Task: estimate the DFT (r2SCAN) result for Sr6Cu3N5 in P4_2mc.
Answer: bulk modulus 67 GPa

Task: estimate the DFT (r2SCAN) result for HoRuGa3 in Pm-3m.
Answer: bulk modulus 124 GPa

Task: estimate the r²SCAN+rVV10 result for La8Bi3Te4Se in R-3m.
Answer: bulk modulus 59 GPa

Q: What does r²SCAN+rVV10 give for Mg2TeSe in R3m?
A: The bulk modulus is 44 GPa.

Q: What does DFT (r2SCAN) give for TaMn3 in P3m1?
A: The bulk modulus is 107 GPa.

Task: estimate the DFT (r2SCAN) result for perovskite KZnF3 in Pm-3m.
Answer: bulk modulus 85 GPa
In experiments on KZnF3 (Pm-3m), the bulk modulus is 80 GPa (adiabatic).

Task: estimate the DFT (r2SCAN) result for dhcp palladium in P6_3/mmc.
Answer: bulk modulus 184 GPa
As measured, Pd (fcc, Fm-3m) has a bulk modulus of 193 GPa (298 K, from elastic constants).

Task: estimate the DFT (r2SCAN) result for Hf2PdP2 in P6_3/mmc.
Answer: bulk modulus 168 GPa